Simulation summary

We ran r²SCAN on the dilute limit of Mn doping in zirconium carbide (Zr5C4) in R-3m and found that its dissolution energy of manganese is 0.75 eV, its Mn dissolution enthalpy under solute-saturated conditions is 0.89 eV and its Mn-induced volume change per dopant atom is -4.5 Å3.
We ran HSE on calcium rhodium vanadium oxide (Ca12RhV7O32) in P1 and found that its calculated minimum direct energy gap is 2.79 eV.
When the (110) surface of CuFe(NO)(CN)5 in I4mm is calculated with r2SCAN+rVV10 (remark: a learned potential puts a cut that couldn't be used 0.14 J/m² lower), the depth of the conduction band minimum below the vacuum level in semilocal DFT is 7.09 eV and the IE (semilocal DFT) is 8.98 eV.
We ran r²SCAN on strontium tantalum oxide (Sr20Ta8O39) in P1 and found that its theoretical density is 6.32 g/cm^3, its signed distance to the hull of all other phases (positive above) is 27 meV atom⁻¹, its E_coh per atom is 6.33 eV atom⁻¹ and its density of states at the Fermi level is 0.07 per eV per atom.
When the Zr-Ti-Mo compound ZrTiMo in Imma is calculated with r²SCAN, the γ (most stable face and termination) is 1.75 J m⁻² and the WF of the most easily formed facet in its most stable termination is 3.53 eV.
When orthorhombic CaVO3 in Pnma is calculated with r2SCAN+U, with HSE06's ε∞, the wavenumber of the highest vibrational mode at the Brillouin zone center with TO–LO splitting is 817 1/cm.
When the Sc-Pt-Cu-Ga compound Sc16PtCu32Ga15 in Im-3m is calculated with r²SCAN, the volume per atom is 14.4 Å³/atom.
We ran r²SCAN on the Y-Zr-Ga compound YZrGa in I4/mmm (remark: the magnetic order is undecided) and found that its net magnetic moment μ is 0.00 μB per atom.
When NaCl-type thulium phosphide is calculated with r²SCAN, the formation energy per atom is -1.87 eV atom⁻¹.
We ran r²SCAN on the (10-14) face of samarium nickel phosphide (SmNiP) in P63/mmc (without spin polarization) and found that its workfunction is 3.42 eV.
We ran the study of a defect (r2SCAN+rVV10, against HSE06's band edges) on Mn_i in Bi3SbTe6 in R-3m and found that its formation energy of the interstitial with the Fermi level at midgap, referenced to the pure element is -0.25 eV.
When the Li-Tl compound Li5Tl2 in R-3m is calculated with a learned potential, on slabs that it relaxed and DFT didn't, the Wulff-averaged surface energy from slabs optimized by a machine learning interatomic potential without DFT relaxation is 0.724 J m⁻², the surface area share of the dominant form in the equilibrium morphology (slabs relaxed by ML potential, not DFT) is 28 %, the flatness of the Wulff construction from slabs optimized with a machine-learned interatomic potential and not with DFT is 1.01, the equilibrium morphology elongation (slabs optimised with an ML potential, not with DFT) is 1 and the Wulff particle sphericity Ψ (surface slabs relaxed by a machine-learning force field, not DFT) is 0.96.
When orthorhombic perovskite calcium iridate is calculated with r²SCAN, the theoretical density is 8.15 g/cm^3, the signed distance to the hull of all other phases (positive above) is 39 meV atom⁻¹, the E_coh per atom is 5.41 eV atom⁻¹ and the density of states at the Fermi level is 0.32 per eV per atom.
When the (112) surface of MgPt5P in P4/mmm is calculated with r²SCAN, the surface energy γ is 1.62 J m⁻².
We ran r²SCAN on TiRu7O16 in Immm and found that its shear modulus is 106 GPa and its Young's modulus is 280 GPa.
We ran r2SCAN+U on Fe2Ge3O8 in P43212 and found that its B_0 is 156 GPa.
When lutetium uranium oxide (Lu2UO6) in P2/c is calculated with an optimally tuned hybrid with spin-orbit coupling, the calculated VBM–CBM gap is 3.00 eV.
We ran r²SCAN on scandium silicide (Sc3Si5) in P-62m and found that its volume per atom is 16.7 Å³/atom.
We ran HSE on thorium titanium oxide (ThTiO4) in I41/amd and found that its calculated minimum direct energy gap is 5.74 eV and its calculated energy gap including spin-orbit interaction is 5.40 eV.
When the (11-21) face of TiGe2 (titanium digermanide) in P6222 is calculated with r²SCAN, the workfunction is 4.20 eV.
When In4Se3S2 in C2/m is calculated with r2SCANh, the volume per atom is 24.6 Å³/atom.
Measurements on V3Sn (Pm-3n) find a volume of 14.99 Å³/atom (diffraction). We ran r²SCAN on A15 V3Sn in Pm-3n (without spin polarization) and found that its volume per atom is 15.0 Å³/atom.
We ran r²SCAN on the (100) face of Mn-Pb compound Mn11Pb8 in Pnma and found that its surface energy γ is 0.64 J m⁻².
We ran r²SCAN on neutral V_O in Hf15SiO32 in P1 (under oxygen-rich conditions) and found that its E_form is 6.18 eV.